Calculated properties

With DFT (r2SCAN), we obtain for Mg2Sc2O5 (P63/mmc) (-1.5% uniaxial strain along [1-100]) a volume per atom of 12.2 Å³ per atom.

Calculations on BaAu2Si (No. 194) (keeping the BaNi2Si lattice) with hybrid DFT (HSE06) yield a theoretical band gap of 0.00 eV.

With PET-OMat-S (machine-learned potential), we obtain for Li3Y3AgCuZn (No. 174) a volume per atom of 21.4 Å³ per atom.

Calculations on Mg5TeSe4 (Immm) (+2% biaxial strain in the (100) plane) with B3PW91 yield a theoretical minimum vertical band gap of 1.919 eV.

Calculations on Sr2Ta2O7 (No. 12) with GW (G0W0@HSE06) yield a theoretical band gap of 6.72 eV. When Sr2Ta2O7 (Cmcm) is measured, the band gap is 4.6 eV.

With BEEF-vdW, we obtain for Sr6ZnGa (No. 65) a theoretical band gap of 0.00 eV.

Calculations on CaFeIrGe2 (C2) with EV93 yield a theoretical band gap of 0.00 eV.

Calculations on BaMgF2 (R-3m) with DFT (LDA) yield a N(E) within ~0.2 eV of EF of 0.140 states/eV per atom, a GH of 18.14 GPa, a Hill Young's modulus EH of 49.21 GPa, an elastic stiffness constant C11 of 88.85 GPa, an elastic stiffness constant C12 of 51.38 GPa and an elastic stiffness constant C13 of 40.63 GPa.